DFT results

DFT (LDA) gives InGaAs2 [No. 156] a cell volume per atom of 25 Å³ per atom. revTPSS predicts that SrGe2Se3 [No. 71] has a cell volume per atom of 25 Å³ per atom. N12 predicts that TaCr2InB4 [No. 47] has a cell volume per atom of 10 Å³ per atom. PET-OMat-S (machine-learned potential) gives V3W [No. 71] a cell volume per atom of 14 Å³ per atom. DFT-PBEsol gives Mg2Pt2ZnIn [No. 115] (at a pressure of 4 GPa) a cell volume per atom of 19 Å³ per atom. PBEsol+D3(BJ) predicts that C32H34N2O2S2 [No. 2] (at a pressure of 4.5 GPa) has a cell volume per atom of 7 Å³ per atom. Measurements on C32H34N2O2S2 (P-1) at ambient pressure find a volume of 9.44 Å³/atom (173 K, diffraction). hybrid DFT (HSE06) predicts that Na2AgTlF6 [No. 146] has a cell volume per atom of 15 Å³ per atom. DFT-PBEsol gives CdZn5Ga4 [R-3m] a cell volume per atom of 16 Å³ per atom. MS-B86bl gives NaCaIrH6 [P4/nmm] a cell volume per atom of 11 Å³ per atom. rVV10 gives C10H10F4N2Zn [No. 14] a cell volume per atom of 10 Å³ per atom. DFT-PBEsol predicts that CsO4Cl [No. 137] has a cell volume per atom of 20 Å³ per atom. In the lab, CsO4Cl (F-43m) shows a volume of 21.01 Å³/atom (diffraction). DFT (r2SCAN) predicts that Heusler FeCo2Ga (at a pressure of 6 GPa) has a cell volume per atom of 11 Å³ per atom. Measurements on FeCo2Ga (Fm-3m) at ambient pressure find a volume of 11.80 Å³/atom (diffraction). PET-OMat-S (machine-learned potential) predicts that Y3Ag4Al2 [C2/m] has a cell volume per atom of 22 Å³ per atom. DFT (r2SCAN) gives Ti6Co5Ir [No. 71] (uniaxially strained by -1% along [010]) a cell volume per atom of 14 Å³ per atom. TM gives AuGa3As2Se2 [P-4m2] a cell volume per atom of 23 Å³ per atom. PET-OMAD-S (machine-learned potential) predicts that B2Sb3N4P [No. 119] has a cell volume per atom of 13 Å³ per atom.